Simulation summary

At the vdW-DF2, Reuss's bound, as under hydrostatic pressure level, δ-aluminum oxide hydroxide in No. 31 shows a bulk modulus K of 98 GPa. When it is measured, the bulk modulus is 152 GPa (powder, static compression).
At the r²SCAN+D3 level, magnesite (MgCO3) in R-3c shows a bulk modulus K of 120 GPa. As measured, it has a bulk modulus of 117 GPa.
At the LAK level, cubic ErPdSb in No. 216 shows a bulk modulus K of 89 GPa.
According to OFR2, rock-salt sodium fluoride in No. 225 has a bulk modulus K of 54 GPa. In experiments on it, the bulk modulus is 45.7 GPa.
At the PET-MAD, Reuss's bound at 300 K, on a structure that the potential relaxed and DFT didn't level, C15 TaV2 in Fd-3m shows a bulk modulus K of 169 GPa. When TaV2 (Fd-3m) is measured, the bulk modulus is 194 GPa (C15, 298 K).
At the BLYP level, MnV2O4 in Fd-3m shows a bulk modulus K of 159 GPa.
At the HSEsol level, iodargyrite (silver(I) iodide) shows a bulk modulus K of 31 GPa. As measured, it has a bulk modulus of 24 GPa (B4, 295 K).
At the MS2 level, thenardite-type cadmium orthosilicate shows a bulk modulus K of 127 GPa. In experiments on it, the bulk modulus is 119.5 GPa (by diffraction, on a single crystal).
According to vdW-DF3-opt2, wulfenite (lead(II) molybdate) in No. 88 has a bulk modulus K of 74 GPa. In experiments on it, the bulk modulus is 64 GPa (scheelite, 298 K, isothermal, K' fixed at 4, high-pressure X-ray diffraction).
At the r2SCAN level, 2H-molybdenum(IV) selenide shows a bulk modulus K of 35 GPa. In the lab, MoSe2 (P63/mmc) shows a bulk modulus of 45.7 GPa (2H, high-pressure X-ray diffraction).
At the rev-vdW-DF2 level, alpha-tin(II) selenide in No. 62 shows a bulk modulus K of 30 GPa. Measurements on it find a bulk modulus of 31 GPa (isothermal).
According to rev-vdW-DF2, spinel cadmium selenochromite has a bulk modulus K of 70 GPa. Experimentally, it has a bulk modulus of 81 GPa (powder, 300 K, synchrotron XRD in helium).
At the SCAN level, zinc-blende cadmium(II) sulfide in No. 216 shows a bulk modulus K of 62 GPa. In the lab, CdS (greenockite, P63mc) shows a bulk modulus of 62.7 GPa (single crystal, 298 K, adiabatic).
According to vdW-DF2, KF in Fm-3m has a bulk modulus K of 34 GPa. As measured, it has a bulk modulus of 31.8 GPa (adiabatic).
At the r2SCAN level, brownmillerite-type Sr2Co2O5 in No. 46 shows a bulk modulus K of 106 GPa.
According to BLYP, metallic rhodium has a bulk modulus K of 217 GPa. Measurements on Rh (Fm-3m) find a bulk modulus of 271 GPa (fcc).
According to rVV10, perovskite potassium magnesium trifluoride has a bulk modulus K of 74 GPa. Experimentally, it has a bulk modulus of 75.1 GPa (adiabatic).
At the OFR2 level, bismuthinite (bismuth trisulfide) in No. 62 shows a bulk modulus K of 33 GPa. In experiments on it, the bulk modulus is 36.6 GPa.
According to r²SCAN0, Reuss's bound, as under hydrostatic pressure, monoclinic sodium nickelate has a bulk modulus K of 132 GPa. Measurements on it find a bulk modulus of 119.6 GPa (monoclinic Jahn-Teller distorted layered, 290 K, high-pressure neutron powder diffraction).
At the PBE level, CePO4 in P21/c shows a bulk modulus K of 103 GPa. Experimentally, CePO4 (P21/c) has a bulk modulus of 121 GPa (polycrystal).
According to revTPSS, chromium germanium carbide MAX phase in No. 194 has a bulk modulus K of 200 GPa. When Cr2GeC (P63/mmc) is measured, the bulk modulus is 169 GPa (anvil cell compression).
At the r²SCANh level, orthorhombic ferric oxychloride in No. 59 shows a bulk modulus K of 32 GPa. Experimentally, it has a bulk modulus of 45 GPa (FeOCl type, 6 K, XRD equation of state).
According to rVV10, cubic mercuric telluride in No. 216 has a bulk modulus K of 36 GPa. Experimentally, it has a bulk modulus of 42.2 GPa (quoted from Landolt-Börnstein).
At the r²SCAN+D4 level, β-Ga2O3 in C2/m shows a bulk modulus K of 186 GPa. In experiments on it, the bulk modulus is 182.6 GPa (single crystal, resonant ultrasound spectroscopy).
At the r²SCAN+U, Reuss's bound, as under hydrostatic pressure level, orthorhombic barium manganese tetrafluoride in No. 36 shows a bulk modulus K of 54 GPa.
At the HSE06 level, ErPdBi in F-43m shows a bulk modulus K of 89 GPa.
At the r²SCAN+rVV10, Reuss's bound, as under hydrostatic pressure level, paraelectric CDP shows a bulk modulus K of 25 GPa.
According to revPBE+D3, Reuss's bound, as under hydrostatic pressure, brucite magnesium dihydroxide in No. 164 has a bulk modulus K of 54 GPa. Experimentally, Mg(OH)2 (P-3m1) has a bulk modulus of 39.6 GPa (brucite).
At the BEEF-vdW level, cyanospinel mercuric potassium cyanide shows a bulk modulus K of 16 GPa.
At the r²SCAN, Reuss's bound, as under hydrostatic pressure level, orthorhombic barium zinc fluoride in No. 36 shows a bulk modulus K of 58 GPa.
At the vdW-DF-cx level, NASICON-type RbTi2(PO4)3 shows a bulk modulus K of 117 GPa. In the lab, it shows a bulk modulus of 104 GPa (R-3c, single crystal, high-pressure single-crystal XRD).
At the HSE06+D3 level, ScF3 in Pm-3m shows a bulk modulus K of 100 GPa. Experimentally, it has a bulk modulus of 61 GPa (290 K, neutron powder diffraction).